Calculated properties

PBE predicts that Zr2TaN3 (space group P-3m1) has an average volume per atom of 11.6 Å^3/atom.
r2SCAN gives BaMgO7Se2 (space group Ama2) a CBM effective mass of 0.80 m₀.
Measurements on CdS (P63mc) find a volume of 25.12 Å³/atom (diffraction). MS2 predicts that wurtzite CdS (space group P63mc) has an average volume per atom of 25.4 Å^3/atom.
PBE+D3 gives ordered LuGa0.5Al0.5O3 (space group R3) a lowest optical phonon frequency at Γ (imaginary shown as negative) of 116.0 cm⁻¹.
In experiments on MnBi2Te4 (R-3m), the ordered moment is 4.04 μB (for Mn, 10 K, neutron powder diffraction). LDA (VWN)+U predicts that manganese bismuth telluride (MnBi2Te4) (space group R-3m) has a maximum local spin moment of 4.523 μB.
Stillinger-Weber (force field) gives ordered Cd0.4Zn0.6Te (space group R3m) a VRH shear modulus G of 20.58 GPa, a Young's modulus (Voigt–Reuss–Hill average) of 54.21 GPa, an elastic constant C11 of 84.47 GPa, an elastic constant C12 of 37.89 GPa, an elastic constant C13 of 31.60 GPa and an elastic constant C33 of 74.81 GPa.
Experiment gives unstrained Si3Ta5 (I4/mcm) a band gap of 0 eV (metallic, no gap). PBE gives alpha-Si3Ta5 ((110) in-plane biaxial strain of +1%) a calculated energy gap of 0.00 eV.
PBEsol predicts that As2In3Sb (space group P3m1) has an E_form of -0.13 eV atom⁻¹.
r2SCAN predicts that C2HfSi (space group P3m1) (uniaxial [0001] strain of +1%) has a CBM effective mass of 0.37 m₀.
TPSS predicts that BaBrPPb (space group Pmm2) has an average volume per atom of 46.2 Å^3/atom.
In experiments on unstrained O2Si (hexagonal quartz-like), the density is 2.65 g/cm³. r2SCAN gives O2Si (space group I4/mmm) (uniaxial [100] strain of -1%) a lattice constant c of 5.232 Å, a crystallographic density D_x of 1.913 g/cm^3, a mean nearest-neighbor separation of 1.603 Å, a shortest bond length from Si to its first coordination sphere of 1.601 Å, a longest Si bond length in the first coordination shell of 1.610 Å and a mean lateral strain ε_lat of 0.384 %.
rev-vdW-DF2 predicts that AsB2N (space group P-6m2) (keeping the B2NP lattice) has a harmonic average of the effective mass of holes over crystal directions of 0.074 m₀.